{"compound": "InAl3Sb3As", "space_group": "Pmc21", "system": "interstitial H", "method": "the study of a defect (r2SCAN, against HSE06's band edges)", "defect formation enthalpy at mid-gap EF under the growth conditions most favourable to the defect [eV]": 1.30}
{"compound": "Tl2TiO3", "space_group": "P-1", "method": "HSEsol", "net magnetic moment μ [μB per atom]": 0.0}
{"compound": "LaNiGe2", "space_group": "Cmcm", "method": "r²SCAN", "shear elastic modulus [GPa]": 56, "elastic modulus [GPa]": 142}
{"compound": "disodium trithiocarbonate(021) slab", "space_group": "C2/c", "method": "r2SCAN+rVV10", "surface formation energy [J/m²]": 0.3}
{"compound": "La6Nd4Ir23", "space_group": "C2/m", "method": "r²SCAN", "density [g/cm^3]": 15.64, "formation energy with respect to competing phases [meV per atom]": 38, "N(EF) [per eV per atom]": 0.58}
{"compound": "LuHfN2", "space_group": "R-3m", "system": "(10-17) surface", "method": "GGA-PBEsol", "surface formation energy [J/m²]": 2.1}
{"compound": "Rb2Mo3Tc3Sb3Se3", "space_group": "P-6", "method": "HSE06", "calculated band gap [eV]": 0.7}
{"compound": "Ba2PbO4", "space_group": "Pbam", "method": "GGA-PBEsol", "calculated band gap [eV]": 1.2, "observed": "Ba2PbO4 (tetragonal, I4/mmm): band gap = 1.7 eV (powder)"}
{"compound": "SrSn2Se5", "space_group": "Cmcm", "method": "HSE06", "calculated minimum direct energy gap [eV]": 0.69, "calculated Eg^SOC [eV]": 0.65}
{"compound": "Mg9In2O12", "space_group": "P-3m1", "method": "r2SCAN (on a learned potential's structures, which DFT didn't relax again where its forces were small, with any size correction from that potential's own relaxations)", "lowest energy barrier for long-range migration of interstitial Cu [eV]": 1.48}
{"compound": "Cu5AuGe5BO18", "space_group": "P1", "method": "r2SCAN+U", "density [g/cm^3]": 3.96, "formation energy with respect to competing phases [meV per atom]": 77}
{"compound": "calcium dicarbide-II", "space_group": "C2/c", "method": "PBE0", "calculated minimum direct energy gap [eV]": 4.78, "density [g/cm^3]": 2.20, "formation energy with respect to competing phases [meV per atom]": 89, "observed": "density = 2.17 g/cm³ (II, X-ray density)"}